wurtzite BeO (#186)
functional: TPSS
computed E_gap: 7.8 eV
measured: band gap = 10.6 eV (wurtzite)

Al₆BAs₇ (#160), +2.25% biaxial strain in the (0001) plane, other dimensions held
functional: DFT-HSE06
computed smallest valence-to-conduction band gap at the same k-point: 0.941 eV
elastic strain energy: 12.74 meV/atom
average of the two in-plane principal stresses (tension taken as positive): 3.963 GPa

Al₂Zr₂Se₃S₃ (#6)
functional: DFT-PBEsol
density of electronic states g(E) within roughly 0.2 eV on either side of the Fermi level: 0.319 states/eV per atom
G_Hill: 36.34 GPa
Young's modulus E in the Hill approximation: 89.38 GPa
VRH Poisson's ratio: 0.230
longitudinal acoustic velocity (polycrystalline average): 4.726 km/s
polycrystalline transverse sound velocity: 2.800 km/s

BaAg2HfTeS2Se (P1)
functional: DFT-PBEsol
electron band mass: 0.94 m_e

Ga5InN6 (P2/m), on the lattice of Sc5InN6
functional: DFT-r2SCAN
remark: doubtful: a control may not isolate what it is meant to, or may not be quite as described
electron band mass: 0.21 m_e

β-Mg₂P₂O₇
functional: mTASK
computed E_gap: 9.0 eV

Ti₅Ni₃ (#123), +2.4% biaxial strain in the (001) plane, other dimensions held
functional: SevenNet-0 (machine-learned potential)
elastic strain energy: 14.40 meV/atom
average of the two in-plane principal stresses (tension taken as positive): 6.284 GPa

K₃AlF₆ (#225), +1% biaxial strain in the (001) plane
functional: DFT-r2SCAN
elastic strain energy: 0.684 meV/atom
average of the two in-plane principal stresses (tension taken as positive): 1.132 GPa

LaY₂RhPd₂Al₃ (#38)
functional: DFT-r2SCAN
density of electronic states g(E) within roughly 0.2 eV on either side of the Fermi level: 0.661 states/eV per atom

CaAuAl (#62)
functional: DFT-r2SCAN
computed E_gap: 0.0 eV

MgMnFe₂N (#123)
functional: DFT-PBEsol
computed E_gap: 0.0 eV

IrMn₃Ag₂ (#6), -2% biaxial strain in the (001) plane
functional: DFT-PBEsol
density of electronic states g(E) within roughly 0.2 eV on either side of the Fermi level: 0.681 states/eV per atom
near-E_F spin polarization: -5.79 %
maximum local spin moment: 3.612 Bohr magnetons
elastic strain energy: 5.733 meV/atom
average of the two in-plane principal stresses (tension taken as positive): -3.001 GPa

BiIn₂ScTe₆ (#8)
functional: r²SCAN+D3(BJ)
mean distance between the scandium site and the 6 closest atoms: 2.970 Å

SrCu (I4/mmm)
functional: DFT-HSE06
density of electronic states g(E) within roughly 0.2 eV on either side of the Fermi level: 0.361 states/eV per atom
energy difference ΔE with respect to the P63/mmc phase: 89.43 meV/atom

C28H14O6 (P21/c)
functional: HSEsol
computed smallest valence-to-conduction band gap at the same k-point: 1.012 eV

V₂CSn (#40)
functional: DFT-r2SCAN
atomic volume: 16 Å3/atom

ScMnPd₆ (#123)
functional: PET-OMat-S (machine-learned potential)
lowest zone-centre optic mode frequency (negative when imaginary): 93.30 1/cm

Y₂Ru₃Au (#166)
functional: DFT-HSE06
density of electronic states g(E) within roughly 0.2 eV on either side of the Fermi level: 0.494 states/eV per atom

PbSnTe₂ (#123)
functional: DFT-r2SCAN
unit-cell parameter a: 4.564 Å
cell length c: 6.470 Å
density ρ: 7.161 g/cc
average nearest-neighbor distance ⟨d_NN⟩: 3.227 Å
shortest Pb–neighbor distance in the first coordination shell: 3.227 Å
first-shell Pb bond distance (max.): 3.235 Å

ZrNb₃Co (#160)
functional: DFT-HSE06
density of electronic states g(E) within roughly 0.2 eV on either side of the Fermi level: 0.522 states/eV per atom

IBr₃ (#2), at 3 GPa
functional: HSE06+D3
atomic volume: 30 Å3/atom

ReSnS₂Se₂ (#164)
functional: optB86b-vdW
density of electronic states g(E) within roughly 0.2 eV on either side of the Fermi level: 0.551 states/eV per atom
near-E_F spin polarization: 56.84 %
maximum local spin moment: 0.841 Bohr magnetons

MgY3Al2 (P4/mmm)
functional: vdW-DF2
density of electronic states g(E) within roughly 0.2 eV on either side of the Fermi level: 0.607 states/eV per atom

CaCdO₂ (#129)
functional: DFT-HSE06
computed smallest valence-to-conduction band gap at the same k-point: 3.117 eV
measured: Cd0.5Ca0.5O (alloy, Fm-3m): optical gap = 2.83 eV